Calculated properties

According to PET-MAD-S 1.6 (machine-learned potential), a neutral vacant P site in strontium iridium phosphide (SrIrP) in P2_13, no. 198 (supercell size: 24 atoms, reference: pure elements) has a formation energy of 4.53 eV.

At the LDA level, ordered ZnS0.8Te0.2 in I-4m2, no. 119 shows a hole conductivity effective mass (directional harmonic mean) of 0.444 m_0, a polycrystalline shear modulus in the Voigt-Reuss-Hill approximation of 33.81 GPa, a Young's modulus (Voigt–Reuss–Hill average) of 88.65 GPa, an elastic stiffness constant C11 of 135.5 GPa and an elastic stiffness constant C12 of 37.28 GPa.

According to r²SCAN, Al3BN4 in P-42m, no. 111 (+2.4% biaxial strain in the (001) plane) has a computed largest spacing between adjacent energy levels near the Fermi level of 3.654 eV and a computed HOMO-LUMO gap of 3.654 eV.

At the r²SCAN level, molybdenum tantalum oxide (MoTa3O8) in Cm, no. 8 shows a density of states within about 0.4 eV of the Fermi energy of 0.162 states/eV per atom, a degree of spin polarisation around EF of -53.15 % and a maximum local spin moment of 1.219 μ_B.

As measured, Hf (P63/mmc) has a volume of 22.38 Å³/atom (diffraction). At the PET-OMat-S (machine-learned potential) level, hcp Hf in P6_3/mmc, no. 194 shows a volume of 22.4 Å³ per atom.

At the PBE+D3 level, a sheet of Sn2S3Se in Cm (3 layers) (remark: doubtful) shows an electron band mass of 0.36 m_0.

According to PBEsol, TaNbN2 in Imm2 (remark: doubtful) has a density of states within about 0.2 eV of the Fermi energy of 0.071 states/eV per atom.

According to r²SCAN, a neutral vacant Al site (next to 8 Al and 4 Ni) in intermetallic NiAl3 in Cmmm, no. 65 (48-atom host supercell, Ni-rich regime) has a formation energy of 0.71 eV.

According to WC, the (010) facet of sodium copper oxide (NaCuO2) in C2/m, no. 12 (6.9 Å thin film) (remark: doubtful: it includes the strain energy of another functional's geometry) has a surface energy per unit area of 1.71 J/m².

At the PBE level, a neutral S vacancy (site 1 of 4) in CdZn3S4 in P3m1 (32-atom cell, from the pure elements) (remark: doubtful: it includes the strain energy of another functional's geometry) shows a formation energy of 3.28 eV.

At the PBEsol level, barium strontium niobium oxide (BaSrNb2O6) in I4/mmm, no. 139 shows an a of 5.731 Å and a unit cell dimension c of 8.096 Å.

According to PBE, the (001) surface of Si in C2/m (17.4 Å film, hydrogen-capped) has an IP of 4.88 eV.

At the PBE level, CsRbTl2Bi4O8 in C2, no. 5 shows a ΔE_mix vs. C2 RbTlBi2O4 and C2 CsTlBi2O4 of 1.512 meV per atom.

At the PBE+D3(BJ) level, ordered W0.5Mo0.5Te2 in Pmn2_1, no. 31 shows a heat of formation of -0.18 eV per atom.

At the LDA level, a neutral vacant B site in orthorhombic RuB2 (24-atom host supercell, Ru-rich regime) (remark: doubtful: it includes the strain energy of another functional's geometry) shows a formation energy of 1.03 eV.

At the PBEsol level, ordered InP0.5Sb0.5(11-20) in P3m1, no. 156 (4.4 Å thin film) shows an IP of 5.25 eV.

According to MACE-MPA-0 (machine-learned potential), BPSO3 in P1, no. 1 has a polycrystalline shear modulus in the Voigt-Reuss-Hill approximation of 50.53 GPa, a Young's modulus (Voigt–Reuss–Hill average) of 112.9 GPa, a frequency of the highest optical mode at Γ in the computed cell of 1022 cm^-1, a ΔE_mix vs. I-4 BPO4 and I-4 BPS4 of 102.5 meV per atom, a VRH Poisson's ratio of 0.117 and a speed of sound (longitudinal, polycrystalline) of 6.781 km s⁻¹.

At the MACE-MPA-0 (machine-learned potential) level, CoPd3Ag5Sn3 in P3m1 shows a heat of formation of -0.10 eV per atom.

According to PBE, a substitutional Sn impurity at the Sb site in half-Heusler MnPtSb (1/8 substitution) has an a of 6.220 Å, a doped-site bond distance d_avg, averaged over the 4 nearest neighbours of 2.712 Å and a relative variation of the volume per atom of -0.347 %.

At the PBEsol level, intermetallic Mg6CoNi2 in P2, no. 3 shows an average distance from Ni to its 10 nearest neighbors of 2.629 Å and an average distance from Co to its 10 nearest neighbors of 2.628 Å.

According to PET-OMAD-S (machine-learned potential), a neutral vacant N site (site 3 of 3) in Hf4Zr2C3N3 in Cm, no. 8 (supercell size: 24 atoms, reference: pure elements) has a formation energy of 3.78 eV.

According to PBE, Cs2RbGa9 in I-4m2 has a ΔE_mix vs. I-4m2 RbGa3 and I-4m2 CsGa3 of -0.860 meV per atom.

According to PBEsol, the (010) facet of magnesium lead sulfide (MgPbS2) in Pmmn, no. 59 (8.5 Å thin film) has a surface energy per unit area of 0.28 J/m².

According to GFN1-xTB (tight binding), Mo3Se5S in Cm, no. 8 (remark: doubtful: it relaxed to a cell whose proportions differ from the given one's by over 8%) has an electron band mass of 0.95 m_0.